Calculated properties

crystal & space group & system & theory & mean atomic volume [Å³ per atom] & experimental value \\
\hline
Mo3W2C5 & P-6m2, #187 & - & DFT (LDA) & 10.1 & - \\
Hf4AgN2S & P-6m2 & - & BEEF-vdW & 15.4 & - \\
MgCu2SiSe2Te2 & C2, #5 & - & DFT-PBEsol & 24.2 & - \\
GaCuPdIr & F-43m, #216 & P = 5 GPa & optPBE-vdW & 13.7 & - \\
AlTl2AgF6 & Fm-3m, #225 & - & AM05 & 15.5 & - \\
In4TeSe2S & Pm, #6 & - & r2SCAN+D3(BJ) & 30.7 & - \\
WV4Zr & F-43m, #216 & P = 9 GPa & optB88-vdW & 14.6 & - \\
ZnTi & P4/nmm, #129 & - & PET-MAD-S 1.6 (machine-learned potential) & 15.5 & - \\
ZnIr2Sc3 & P4/mmm, #123 & - & DFT (r2SCAN) & 17.2 & - \\
LaKTe2 & R-3m, #166 & - & rev-vdW-DF2 & 38.3 & volume 38.36 Å³/atom (diffraction) \\
Au2ThAg2Se4 & C2/m, #12 & - & PET-MAD-S 1.6 (machine-learned potential) & 23.2 & - \\
Y4Te3SeF4 & Cm, #8 & - & DFT (r2SCAN) & 23.7 & - \\
BiNa2CsBr6 & R3, #146 & +1.2% isotropic strain within the (0001) plane & DFT (r2SCAN) & 35.9 & - \\
PtLaSiN & P4/nmm, #129 & - & optB88-vdW & 17.0 & - \\
HgZn2AgMg2 & C2/m, #12 & +0.75% isotropic strain within the (001) plane & DFT-PBEsol & 18.1 & - \\
CaBa2Na3P2Sb & Amm2, #38 & - & MACE-MPA-0 (machine-learned potential) & 28.6 & - \\
rhombohedral Bi & - & - & DFT-PBEsol & 34.4 & volume 35.38 Å³/atom (diffraction) \\
W2ZrTa3C3 & P3m1, #156 & - & optB86b-vdW & 13.8 & - \\
LaNiCu2 & R-3m & - & mBEEF & 18.0 & - \\
ScCaCsF6 & P-6, #174 & - & revTPSS & 14.0 & - \\
MgCd2S2Se & Imm2, #44 & - & PET-OMAD-S (machine-learned potential) & 25.1 & - \\
MgBa & Pm-3m, #221 & - & hybrid DFT (HSE06) & 41.8 & - \\
4H-SiC & P63mc & +1.6% uniaxial strain along [11-20] & PET-OMAD-S+D3(BJ) (machine-learned potential) & 10.3 & unstrained SiC (R3m): volume 10.33 Å³/atom (diffraction) \\
ZnPdIrCa2 & Cm, #8 & - & DFT-PBEsol & 20.1 & - \\